First-principles data

According to isotropic Eliashberg theory in PBEsol, Pb3Bi intermetallic (Pm-3m) (mu star: 0.09) has a superconducting transition temperature from isotropic Eliashberg theory of 7.6 K and a superconducting pairing gap of 1.52 meV. In experiments on Pb0.75Bi0.25 (alloy, amorphous), the superconducting temperature is 6.9 K (film).
According to r2SCAN+rVV10, the lithium cadmium antimonide LiCdSb (F-43m) has a formation enthalpy of -0.45 eV/atom.
At the r²SCAN level, BeTe (F-43m) shows a mean atomic volume of 22.6 A^3/atom.
At the py-sc-fermi level, zinc oxide (density: 18, kelvin: 300, masses: electron 0.2 hole 2.94) shows a log₁₀ of the hole density p (cm⁻³) at 300 K of 0.00.
According to AMSET in r2SCAN, the indium gallium phosphide In3GaP4 (P-43m) has an electron mobility at 300 K of 2541 cm2/V·s and a carrier mobility μ for holes at 300 K of 106 cm2/V·s.
At the HSE06 level, the lithium europium hydride LiEuH3 (Pm-3m) shows a volume in HSE06 of 10.56 Å³ per atom, a coupling of the nearest spins in HSE06 (positive if ferromagnetic) of 2.38 meV, a sum of one spin's couplings in HSE06 of 18.9 meV and a Curie-Weiss temperature in HSE06 of 94 K. When it is measured, the volume is 10.87 Å³/atom (diffraction).
According to HSE06, tetragonal perovskite potassium niobate has a lattice parameter of the cubic structure calculated with HSE06 of 3.981 Å, a wavenumber of the lowest-lying polar optical mode with the HSE06 hybrid functional of -245 cm⁻¹, negative if imaginary, a HSE06 stabilization energy of the most favorable polar distortion of 68.7 meV per formula unit, a polarization at the double-well minimum (HSE06) of 56.8 μC/cm² and a polar-mode Z* (HSE06) of 11.70 e.
According to r²SCAN, RbPdF3 (Pm-3m) has a theoretical density of 5.20 g/cc, a formation energy with respect to competing phases of -36 meV per atom and a cohesive energy E_c of 3.64 eV/atom. Measurements on it find a density of 5.16 g/cm³ (cubic perovskite, single crystal, pycnometry).
At the G0W0 from HSE06, with HSE06's spin-orbit coupling level, indium antimonide shows a spin-orbit-corrected G0W0 inversion energy (positive for normal, negative for inverted ordering) of 0.10 eV and a calculated G₀W₀ quasiparticle gap at the same point without spin-orbit coupling of 0.37 eV.
At the scqubits level, Pb (Fm-3m) (resistance: 4, gap: 0.97) shows a limiting temperature of the qubit of 0.68 K and a common logarithm of the relaxation time in μs that quasiparticles allow at 0.5 K of 4.7.
According to r²SCAN, the lanthanum manganese palladium oxide La2MnPdO6 (P2_1/c) (remark: the magnetic order is undecided) has a net magnetic moment μ of 0.00 μB/atom.
At the r²SCAN level, perovskite-type rubidium niobate (Amm2) shows a mean atomic volume of 13.8 A^3/atom. Measurements on it find a volume of 13.63 Å³/atom (300 K, diffraction).
At the py-sc-fermi level, aluminum nitride (F-43m) (density: 18, kelvin: 300, masses: electron 0.8 hole 8.53) shows a log₁₀(n_e/cm⁻³) at 300 K of 17.7.
According to r2SCAN+rVV10, KNa2Bi (Fm-3m) has a mean atomic volume of 29.8 A^3/atom.
At the r²SCAN level, cubic SrNbO3 shows a current spin polarization P (majority minus minority) of 0.0 %.
At the r²SCAN level, lanthanum nickel manganite (Fm-3m) shows a net magnetic moment μ of 0.50 μB/atom. As measured, La2NiMnO6 (P21/c) has a saturation moment per atom of 0.424 μB (polycrystal, magnetisation at 5 K and 5 T).